Ti2IrAl5 (C2/m); r²SCAN; volume 15.3 Å³/atom
Hf5ZrC4N2 (C2/m); PET-OMat-S (machine-learned potential); volume 12.4 Å³/atom
RbErS2 (R-3m, rhombohedral), pressurized to 2 GPa; SOGGA; volume 24.8 Å³/atom; vs experimental value: RbErS2 (R-3m) at ambient pressure: volume = 26.67 Å³/atom (293 K, diffraction)
LiO2Cl (Cmcm); vdW-DF2; volume 14.8 Å³/atom; vs experimental value: LiO2Cl (P42/ncm): volume = 14.35 Å³/atom (293 K, diffraction)